First-principles data

Task: estimate the PET-OMAD-S (machine-learned potential) result for orthorhombic Ru$_5$Mo$_2$W in Fmm2.
Answer: volume 14 Å^3/atom

Task: estimate the TM result for rhombohedral SnCuAsTe in R3m.
Answer: volume 26 Å^3/atom

Task: estimate the SOGGA result for tetragonal ZnMgSe$_2$ in P$\bar{4}$m2.
Answer: volume 24 Å^3/atom

Q: What does vdW-DF3-opt2 give for rhombohedral CaHOF in R3m (+1.6% biaxial strain in the (0001) plane)?
A: The volume is 14 Å^3/atom.

Q: What does B1WC give for triclinic Si$_2$MoWO$_{10}$ in P$\bar{1}$?
A: The volume is 13 Å^3/atom.

Q: What does Tersoff (force field) give for zinc-blende gallium arsenide (+3% uniaxial strain along [001])?
A: The volume is 23 Å^3/atom.
Measurements on unstrained GaAs (F-43m) find a volume of 22.59 Å³/atom (diffraction).

Task: estimate the PBEsol+U result for GdIr3Pt2 in P6/mmm.
Answer: volume 17 Å^3/atom

Q: What does rSCAN give for tetragonal PbCs$_2$Cl$_2$At$_2$ in I4/mmm (at 3 GPa)?
A: The volume is 39 Å^3/atom.

Task: estimate the TM result for cubic RhYLiP in F$\bar{4}$3m.
Answer: volume 15 Å^3/atom

Q: What does r2SCAN give for CaAl2SiGeO8 in P3?
A: The volume is 13 Å^3/atom.

Task: estimate the r2SCAN+D4 result for rhombohedral Cs$_3$PS$_3$ in R3m.
Answer: volume 34 Å^3/atom

Q: What does PET-MAD-S 1.6+D3(BJ) (machine-learned potential) give for cubic PtHfSi in F$\bar{4}$3m (at 2.5 GPa)?
A: The volume is 18 Å^3/atom.
As measured, PtHfSi (Pnma) at ambient pressure has a volume of 15.91 Å³/atom (diffraction).